{"compound": "Ru7Rh2Ni", "space_group": "#156", "system": "biaxially strained by -1.5% in the (0001) plane", "method": "r²SCAN", "atomic volume [Å³ per atom]": 13}
{"compound": "MoN", "space_group": "P63/mmc", "method": "r²SCAN", "atomic volume [Å³ per atom]": 10, "expt.": "MoN (P63mc): volume = 10.01 Å³/atom (diffraction)"}
{"compound": "Eu3Pt4Al4", "space_group": "#63", "method": "PBE+U", "atomic volume [Å³ per atom]": 22}
{"compound": "RhCu7", "space_group": "#187", "method": "GFN1-xTB (tight binding)", "atomic volume [Å³ per atom]": 15}
{"compound": "EuNi2In2", "space_group": "#12", "method": "PET-OMat-S (machine-learned potential)", "atomic volume [Å³ per atom]": 21}
{"compound": "Bi2Ge2O7", "space_group": "#12", "method": "WC", "atomic volume [Å³ per atom]": 15}
{"compound": "Y3PdLi2", "space_group": "P4/mmm", "method": "PET-OMat-S (machine-learned potential)", "atomic volume [Å³ per atom]": 24}
{"compound": "In3Ga2P5", "space_group": "#123", "method": "r²SCAN", "atomic volume [Å³ per atom]": 21}
{"compound": "Zr3HfSb2As2", "space_group": "#187", "method": "r²SCAN", "atomic volume [Å³ per atom]": 22}
{"compound": "Ta4Ti3", "space_group": "#191", "method": "HSE", "atomic volume [Å³ per atom]": 18}
{"compound": "La4Pt2Pd2As3P", "space_group": "#5", "system": "biaxially strained by +2% in the (001) plane", "method": "GGA-PBEsol", "atomic volume [Å³ per atom]": 22}
{"compound": "Ti2WAl2", "space_group": "#12", "system": "biaxially strained by +1.2% in the (001) plane", "method": "HSEsol", "atomic volume [Å³ per atom]": 16}